Simulation summary

cubic thallium tetrathiophosphate [I-43m] / HSE06 hybrid DFT / cell volume per atom 28.6 A^3/atom; vs measured: Tl3PS4 (Pnma): volume 26.53 Å³/atom (diffraction)
monoclinic F2OPb2 [C2/c] / r2SCAN+rVV10 / cell volume per atom 18.0 A^3/atom; vs measured: F2OPb2 (P42/nmc): volume 19.02 Å³/atom (diffraction)